Compound  Space group  Case  Method  Remark  Result  measured
TiCoGe  P-62m  +2.4% biaxial strain in the (11-20) plane, other dimensions held  GGA-PBE  -  mean distance to the nearest neighbour 2.499 Å; shortest distance from Co to its first shell of neighbours 2.408 Å; longest distance from Co to its first shell of neighbours 3.066 Å  -
rhombohedral AlBNAs  #160  -  GGA-PBEsol  without LO-TO splitting  top optical phonon 867 cm⁻¹  -
WC-type NbN  #187  -  GGA-PBE  -  volume 10.9 Å³ per atom  volume 10.44 Å³/atom (diffraction)
orthorhombic YRbOSe  #25  -  GGA-PBEsol  without LO-TO splitting  top optical phonon 414 cm⁻¹  -
orthorhombic ordered Hf₀.₅Zr₀.₅VSi₂  #25  -  LDA  -  density of states within about 0.2 eV of the Fermi level 0.512 states/eV per atom  -
beta-GaN  -  -  PET-OMAD-S (machine-learned potential)  -  energy relative to the wurtzite structure 4.75 meV/atom  -
hexagonal TiCo₆SiGe₅  #183  uniaxial strain ε = -0.75% along [0001]  GGA-PBEsol  -  volume 12.3 Å³ per atom  -
tetragonal Cr₄FePbO₈  #119  -  PBE+U  -  largest spin moment on one atom 3.730 μB  -
orthorhombic NaOH  #57  -  PBE+D3  -  volume 9.5 Å³ per atom  NaOH (P21/m): volume 10.98 Å³/atom (diffraction)
MoSTe  R3m  -  r2SCAN+rVV10  -  elastic constant C33 49.82 GPa; elastic constant C44 15.63 GPa; Poisson's ratio (Hill average) 0.233  -
orthorhombic ordered Ba₀.₅Ca₀.₅HfO₃  #25  -  r²SCAN  doubtful  hole mass (harmonic mean over directions) 1.613 m_e  -
orthorhombic NiCo₃B₂  #42  -  vdW-DF-cx  -  computed band gap 0.00 eV  -